Compound  Space group  Case  Method  Remark  Result  expt.
Ni7LaO12  Im-3  under 9 GPa pressure  DFT (PBEsol)  -  magnetization M 0.18 μB per atom  -
Hf2FeAl  P4/mmm  spins parallel  PBEsol+SOC  -  electronic DOS in a window of about ±0.4 eV centered on the Fermi energy 0.659 states/eV per atom; largest local spin magnetic moment μ_spin 1.154 Bohr magnetons; highest atom-resolved orbital moment m_L in absolute value 0.038 Bohr magnetons  -
Ga2MnMgCa  P4/mmm  -  TASK  -  electronic DOS in a window of about ±0.2 eV centered on the Fermi energy 0.434 states/eV per atom; spin polarization near E_F 0.38 %; largest local spin magnetic moment μ_spin 2.896 Bohr magnetons  -
Nb3In  P4/mmm  -  r2SCAN+SOC  -  computed E_g 0.00 eV  Nb3In (Pm-3n): band gap = 0 eV (a metal, no gap)
Ni2PtCo3  P3m1  -  MACE-MPA-0 (machine-learned potential)  -  V/N 12.1 Å³ per atom  -
Cs2CaSnO4  P2/m  -  TM  -  computed smallest direct gap 2.162 eV  -
AuNi2Ti2  P4/mbm  -  hybrid DFT (HSE06)  -  computed E_g 0.00 eV  -
Sr2MnO3  C2/c  -  DFT (r2SCAN)  not the ground state  E_form -2.63 eV per atom  -
orthorhombic beryllium silicon nitride  -  -  DFT (r2SCAN)  -  V/N 8.4 Å³ per atom  volume = 8.36 Å³/atom (diffraction)
Hg2PbS3  P-3m1  -  MN15-L  -  electronic DOS in a window of about ±0.2 eV centered on the Fermi energy 0.085 states/eV per atom  -
BaMo2O4  I41/amd  -  hybrid DFT (HSE06)  -  computed smallest direct gap 2.542 eV; largest local spin magnetic moment μ_spin 2.396 Bohr magnetons  -
Ir5ZrHf4  P4/mmm  cell parameters taken from Hf4ZrCo5  DFT (r2SCAN)  -  mean nearest-neighbor separation 2.727 Å; mean first-shell distance at the Ir site 2.850 Å  -
Ag3Au2Pt4  C2/m  -  EAM (force field)  -  Voigt–Reuss–Hill shear modulus 47.27 GPa; E_Hill 131.4 GPa; Poisson's ratio (Hill) 0.390; polycrystalline longitudinal elastic wave velocity v_l 3.846 km/s; polycrystalline shear wave velocity 1.633 km/s; θ_D from elastic constants 220.0 K  -
C20H13Br2N  P-1  -  DFT-LDA  -  computed E_g 2.90 eV  -
Cu5Ta  P-62m  -  DFT (PBEsol)  -  V/N 12.5 Å³ per atom  -
Sm3Co9Ga2Si4  Cmmm  -  DFT (PBE)  -  lattice parameter along the a axis 9.021 Å; cell parameter along the b axis 15.90 Å; lattice constant c 3.625 Å  -
MoCrC2  P-6m2  -  HSEsol  -  θ_D from elastic constants 934.9 K  -
Ir2MgGe2  Pmmn  -  DFT (PBEsol)  -  lowest q = 0 optical phonon frequency ν_opt (minus sign if imaginary) 39.60 cm⁻¹  -
MnCrMo2  Fm-3m  -  DFT (PBEsol)  -  bulk elastic modulus 283 GPa  -
CuC2N3  Cmcm  -2% uniaxial strain along [001]  HSE06+D3  -  V/N 14.4 Å³ per atom  -
Al4Mn3PdY2  P-4m2  -  HSE12  -  V/N 19.8 Å³ per atom  -
MoBiN2  R-3m  -  DFT-LDA  doubtful: it includes the strain energy of another functional's geometry  E_form -0.19 eV per atom  -
Hf3TaS5Te3  P3m1  -  MS-PBEl  doubtful: it includes the strain energy of another functional's geometry  E_form -1.10 eV per atom  -
MnSe (manganese monoselenide)  P6_3/mmc  all spins aligned parallel  DFT-LDA  -  V/N 15.4 Å³ per atom  MnSe (P63mc): volume = 24.70 Å³/atom (diffraction)
ZrSrTeO6  P312  -  DFT (r2SCAN)  -  threshold energy for strong absorption (10 per micrometer) 4.614 eV; reflectance at 589 nm 9.959 %; optical constant n at 589 nm 1.922; imaginary part of the refractive index at 589 nm 0.000; optical constant n at 193 nm 2.154; imaginary part of the refractive index at 193 nm 0.416  -
In3PSb2  P4/mmm  -  MACE-MPA-0 (machine-learned potential)  -  lowest q = 0 optical phonon frequency ν_opt (minus sign if imaginary) -38.56 cm⁻¹  -
CaPdP  Pmc21  -  PET-OMat-S (machine-learned potential)  -  E_form -1.01 eV per atom  -
AgScCa2S4  P2/m  uniaxial strain ε = +2.4% along [100]  DFT (PBEsol)  doubtful: the gap is so narrow that the bands may be inverted  direction-averaged hole mass m_h (harmonic mean) 0.531 m_e  -
K2NiF4-type calcium orthosilicate  -  under 16 GPa pressure  hybrid DFT (HSE06)  -  computed smallest direct gap 7.000 eV; direction-averaged hole mass m_h (harmonic mean) 0.996 m_e  -
AlRhU  P-62m  uniaxial strain ε = +2.25% along [0001]  HISS  -  electronic DOS in a window of about ±0.2 eV centered on the Fermi energy 0.435 states/eV per atom; spin polarization near E_F 5.35 %; largest local spin magnetic moment μ_spin 1.975 Bohr magnetons  unstrained AlRhU (ZrNiAl type, P-62m): ordered moment = 0.94 μB (for U, polarized neutron diffraction)
InCdNaCl6  P312  -  hybrid DFT (HSE06)  -  computed E_g 4.87 eV  -
C22H18O2  P-1  at 2 GPa  SCC-DFTB+LJ (tight binding)  -  computed smallest direct gap 2.469 eV  -